PtRu2Pd3Si3 (#38), (001) in-plane biaxial strain of +1% / PBEsol / volume: 14.0 A^3/atom
NaCuO (I4/mmm) / HSE06+D3(BJ) / calculated minimum direct energy gap: 2.840 eV
ordered Ta0.5Nb0.5WO4 (#35), (010) in-plane biaxial strain of -1% / r2SCAN / volume: 11.4 A^3/atom
InNaCs2Cl6 (#225) / PET-OMat-S+D3(BJ) (machine-learned potential) / Hill-averaged shear modulus G_H: 13.10 GPa / Hill-averaged Young's modulus: 32.79 GPa / C11: 42.52 GPa / C12: 11.72 GPa / C44: 11.76 GPa / ν (Hill average): 0.251
ReSTe (R3m) / optB88-vdW / ΔH_f: -0.07 eV/atom
MoZrN2 (#166) / LDA / D(E) averaged from about 0.2 eV below to about 0.2 eV above E_F: 0.533 states/eV per atom / average v_F: 4.860 10⁵ m/s
GeSiCSn (Pmm2), at 4 GPa / PBE+D3 / volume: 17.7 A^3/atom
CsO (#71), (100) in-plane biaxial strain of -1% / PBEsol / longest Cs–neighbour distance in the first coordination sphere: 3.045 Å / relative change in the (100) interplanar spacing: 0.961 %
CdSnS3, sheet, +0.75% biaxial strain in its plane / PBEsol / avg. NN distance r_NN: 2.546 Å / thickness d from the bottommost to the topmost atom: 6.135 Å / minimum distance from Sn to its nearest neighbors: 2.608 Å / longest Sn–neighbour distance in the first coordination sphere: 2.665 Å
MnLiO2 (#70) / PBEsol / longest O–neighbour distance in the first coordination sphere: 2.320 Å
Ni (#225), uniaxial [110] strain of -1.5% / PBE / D(E) averaged from about 0.2 eV below to about 0.2 eV above E_F: 1.666 states/eV per atom / average v_F: 2.873 10⁵ m/s / electron spin polarization in an energy window around E_F: -79.51 % / maximum local spin moment: 0.672 μ_B / elastic strain energy: 2.648 meV atom⁻¹ / uniaxial stress (+ tensile, − compressive): -5.155 GPa; vs measured: unstrained Ni (Fm-3m): ordered moment = 0.6 μB (for Ni, reduced to saturation at 0 K)
VNbN2 (#51) / rev-vdW-DF2 / D(E) averaged from about 0.2 eV below to about 0.2 eV above E_F: 0.311 states/eV per atom